DFT results

Mn2Au intermetallic in I4/mmm / r2SCAN / crystallographic density Dx: 10.88 g/cm^3 / energy relative to the most stable decomposition products: -75 meV/atom / cohesive energy per atom: 3.64 eV per atom / DOS(EF): 0.24 per eV per atom
KLiSiF6 in P63mc / DD-r2SCANH / computed energy band gap: 14.77 eV
Ac2V2O3Te2 in I4/mmm / r2SCAN / cell volume per atom: 20.5 Å^3/atom
BeSO4 in C2221 / PBE / cell volume per atom: 12.1 Å^3/atom; vs lab value: BeSO4 (I-4): volume = 11.59 Å³/atom (diffraction)
AgSrSF in P4/nmm / r2SCAN / crystallographic density Dx: 5.43 g/cm^3 / energy relative to the most stable decomposition products: -16 meV/atom / cohesive energy per atom: 4.39 eV per atom
ScMnBi2 intermetallic in Pmma / r2SCAN / cell volume per atom: 26.2 Å^3/atom
CuScS2 (copper scandium sulfide) in P3m1 / r2SCAN / E_form: -1.50 eV per atom
calcite-type VBO3 / spin-polarised G0W0@HSE06 / energy of the lowest unoccupied d state relative to the CBM (G0W0 on HSE06): 0.00 eV
PuNi4Cd intermetallic in F-43m / r2SCAN / cell volume per atom: 14.3 Å^3/atom
CeFeO3 (cerium iron oxide) in Pnma / HSE06 / E_form: -2.74 eV per atom
Nb6Mn6Ge in R-3m / PBE / largest atomic magnetic moment: 1.38 Bohr magnetons / μ0M: 0.00 T / magnitude of the spin polarization at the Fermi level: 0.0 % / energy of the lowest non-ferromagnetic order relative to the ferromagnetic state: -11 meV per magnetic atom
zinc-blende CaTe / HSEsol / computed direct band gap: 3.85 eV / crystallographic density Dx: 3.21 g/cm^3; vs lab value: CaTe (B1, Fm-3m): density = 4.33 g/cm³
LiRh(CO3)2 in R-3 / r2SCAN / crystallographic density Dx: 4.19 g/cm^3 / energy relative to the most stable decomposition products: -48 meV/atom / cohesive energy per atom: 5.42 eV per atom
CaB2C2 in I4/mcm / AFQMC on cohesion (with the RPA's size correction) / atomisation energy per atom calculated with AFQMC: 6.15 eV per atom / relative correlation contribution to the cohesive energy: 27 %
RuSeS in P213 / HSE06 / computed energy band gap: 1.44 eV
RbAu2NbTe4 (rubidium gold niobium telluride) in P2 / HSE06 / computed direct band gap: 1.67 eV / crystallographic density Dx: 5.98 g/cm^3 / energy relative to the most stable decomposition products: 1 meV/atom
La2Co4Ge3Sb in Amm2 / r2SCAN / cell volume per atom: 18.1 Å^3/atom
Te4Se5 in C2 / r2SCAN+rVV10 / cell volume per atom: 29.9 Å^3/atom
Y3C6S2 in P-3m1 / r2SCAN / magnetic moment: 0.00 μ_B/atom
MgZrF6 (magnesium zirconium fluoride) in R-3 / HSE06 / computed energy band gap: 9.25 eV
TlReCl6 in C2/c / r2SCAN+rVV10 / maximum spin polarization of the current over all directions: 0.0 % / max. AM spin splitting: 0.00 eV / avg. altermagnetic splitting ΔE_avg: 0.000 eV / energy by which the lowest altermagnetic ordering is favored over its best non-AM competitor: -9.5 meV per magnetic atom
Hf2CuAl3 intermetallic in P63/mmc / r2SCAN / cell volume per atom: 16.4 Å^3/atom
SrY2BeO5 in I4/mcm / PBE / cell volume per atom: 12.0 Å^3/atom
ZnGe2As2 in I41/amd / r2SCAN / crystallographic density Dx: 5.27 g/cm^3 / energy relative to the most stable decomposition products: 30 meV/atom / cohesive energy per atom: 3.15 eV per atom / DOS(EF): 0.04 per eV per atom
LuCuSi (lutetium copper silicide) in P63/mmc / PBE / crystallographic density Dx: 8.37 g/cm^3 / energy relative to the most stable decomposition products: -36 meV/atom / cohesive energy per atom: 4.72 eV per atom / DOS(EF): 0.36 per eV per atom
CoPt3O6 (cobalt platinum oxide) in Cmmm / HSE06 / computed direct band gap: 1.35 eV
RbCrCl3 (rubidium chromium chloride) in C2/c / r2SCAN+U / cell volume per atom: 27.2 Å^3/atom
LiSO3F in C2/m / rev-vdW-DF2 / E_form: -1.85 eV per atom
GdPt2B in P6222 / r2SCAN / magnetic moment: 1.78 μ_B/atom
La4Y3Pd3 intermetallic in P63mc / PBE / cell volume per atom: 29.5 Å^3/atom
Gd2Ta3N5 (gadolinium tantalum nitride) in P63/mmc / r2SCAN / modulus of rigidity: 172 GPa / elastic modulus: 425 GPa
LiBaAlF6 (lithium barium aluminum fluoride) in F-43m / PBE / crystallographic density Dx: 3.83 g/cm^3 / energy relative to the most stable decomposition products: 37 meV/atom / cohesive energy per atom: 5.08 eV per atom